Computed values

According to PET-MAD-S 1.6 (machine-learned potential), Sc4Ga2CN (P-3m1, no. 164) has a modulus of rigidity (Hill average) of 60.56 GPa, a Young's modulus (Voigt–Reuss–Hill average) of 149.0 GPa, a C11 of 173.6 GPa, a C12 of 60.20 GPa, a C13 of 36.67 GPa and a C33 of 213.6 GPa. According to optPBE-vdW, Ta2V2CN (Pm) has a heat of formation of -0.73 eV per atom. At the SevenNet-l3i5 (machine-learned potential) level, CaNi4O8 (calcium nickel oxide) (R-3m, no. 166) ((0001) plane strained biaxially by +0.5%) shows a lowest optical phonon frequency at Γ (imaginary shown as negative) of 118.0 1/cm. At the HSE06 hybrid DFT level, SrScPd2Al intermetallic (I-4m2, no. 119) (remark: without LO-TO splitting) shows an ω_max(Γ) of 281 1/cm. At the HSEsol level, Zr8SeS3 (Imm2, no. 44) shows an electronic DOS in a window of about ±0.4 eV centered on the Fermi energy of 0.360 states/eV per atom and a mixing energy relative to Zr2S and Zr2Se in the P63/mmc structure of 6.364 meV/atom. According to r2SCAN meta-GGA, PdPbF6 (palladium lead fluoride) (R-3m, no. 166) has an a-axis length of 7.287 Å, a c-axis lattice parameter of 6.985 Å, a density ρ of 6.632 g/cm³ and a mean nearest-neighbor separation of 2.014 Å. According to vdW-DF3-opt2, Sc5N4 (scandium nitride) (R-3m, no. 166) has a heat of formation of -1.97 eV per atom. At the r2SCAN meta-GGA level, In2Ga4PAs5 (Pmm2) (-3.6% uniaxial strain along [001], other dimensions held) shows a ΔE vs. the undeformed cell of 10.79 meV/atom and a σ_uniaxial (tensile > 0) of -4.035 GPa. According to HSE06 hybrid DFT, B1 silver monochloride (uniaxially strained by -1.6% along [111]) (remark: doubtful: the pseudopotential, basis or grid may have caused an error) has a theoretical bandgap energy of 1.75 eV. Experiment gives unstrained AgCl (NaCl-type, Fm-3m) a band gap of 3.25 eV (single crystal, indirect, optical absorption). According to revTPSS, LiBaZnF6 (P312) (remark: doubtful: a missing or small moment may come from starting with too little spin, or none) has an electronic DOS in a window of about ±0.2 eV centered on the Fermi energy of 0.990 states/eV per atom. At the DFT (PBEsol) level, HfPd5Al intermetallic (P4/mmm, no. 123) shows a C33 of 246.1 GPa, a C44 of 85.50 GPa, a ν (Hill average) of 0.313, a polycrystalline longitudinal sound velocity of 4.954 km/s, a v_t (polycrystal) of 2.584 km/s and a Debye characteristic temperature from elastic data of 344.2 K. At the HSE06 hybrid DFT level, Nb4Au intermetallic (C2/m, no. 12) shows a theoretical bandgap energy of 0.00 eV. At the HISS level, Mg2LaBiO6 (magnesium lanthanum bismuth oxide) (R-3, no. 148) (remark: without LO-TO splitting) shows an ω_max(Γ) of 695 1/cm. At the DFT (PBEsol) level, Hg2Be4S3Se3 (P3m1, no. 156) shows an electron effective mass of 0.20 m0. According to HSE06 hybrid DFT, Sm2ZnAl (P4/mmm) (on the lattice of Sm2ZnIn) has a theoretical bandgap energy of 0.00 eV. According to r2SCAN meta-GGA, LaYO3 (lanthanum yttriate) (P3m1, no. 156) (-2.25% (0001) biaxial strain, out-of-plane dimension fixed) has a mean nearest-neighbor separation of 2.302 Å, a shortest O–neighbor distance in the first coordination shell of 2.199 Å and a longest O bond length in the first coordination shell of 3.108 Å. At the PET-OMAD-S (machine-learned potential) level, CuAu-ordered copper thiogallate shows a cell volume per atom of 18.3 Å3/atom. In experiments on CuGaS2 (I-42d), the volume is 18.75 Å³/atom (diffraction). According to DFT (PBEsol), SrSF6 (C2, no. 5) (keeping the BaSF6 lattice) has an avg. NN distance at the Sr site (10 neighbors) of 2.780 Å. According to HSE06 hybrid DFT, full-Heusler Sr2AuBi has a theoretical bandgap energy of 0.65 eV. According to HSE06 hybrid DFT, Cs3Au3P2 (cesium gold phosphide) (R-3m, no. 166) has a cell volume per atom of 33.4 Å3/atom. According to N12, InAuO2 (indium gold oxide) (P63/mmc, no. 194) has a cell volume per atom of 14.6 Å3/atom. At the DFT (PBEsol) level, Ga2Al4PNAs4 (Cm) shows a theoretical bandgap energy of 0.26 eV. At the HSE06 hybrid DFT level, CoNiAg4 (P4/mmm) shows an electronic DOS in a window of about ±0.2 eV centered on the Fermi energy of 0.327 states/eV per atom, a spin polarisation near the Fermi level of -24.80 % and a largest local magnetic moment (spin contribution) of 2.454 μB. At the TASK level, HfNi5 intermetallic (Cmmm, no. 65) ((100) plane strained biaxially by -3%) shows a theoretical bandgap energy of 0.00 eV. According to r2SCAN meta-GGA, CV2 (P-3m1, no. 164) (+5.4% [0001]/[1-100] shear strain) has a mean nearest-neighbor separation of 2.009 Å, a shortest C–neighbor distance in the first coordination shell of 2.009 Å and a longest C bond length in the first coordination shell of 2.022 Å. At the DFT (PBEsol) level, Li2ZrGeN2O2 (Pmm2, no. 25) shows a maximum zone-centre phonon frequency ω_max of the modelled cell of 684.2 1/cm. According to MACE-MPA-0+D3(BJ) (machine-learned potential), C2N2 (oxalonitrile) (Pbca, no. 61) (at a pressure of 4 GPa) (remark: doubtful: it relaxed to a cell whose proportions differ from the given one's by over 8%; without LO-TO splitting) has an ω_max(Γ) of 2429 1/cm. Measurements on C2N2 (Pbca) at ambient pressure find a highest zone-centre phonon of 2340 cm⁻¹ (20 K, Raman spectroscopy). At the PET-OMAD-S (machine-learned potential) level, GaAlS2Se (Cm, no. 8) shows a cell volume per atom of 22.4 Å3/atom. According to MACE-MPA-0 (machine-learned potential), Si6Sn2CGe3 (Fmm2, no. 42) has a v_t (polycrystal) of 2.216 km/s and a Debye characteristic temperature from elastic data of 264.4 K. According to r²SCAN+SOC, TiTa2Ge2Si4 (C222, no. 21) has a cell volume per atom of 14.8 Å3/atom. At the DFT (PBEsol) level, YNi2Ge (P63/mmc) shows a cell volume per atom of 15.8 Å3/atom. At the DFT-LDA level, SrCa2Se3 (P-3m1) shows an electron effective mass of 0.36 m0.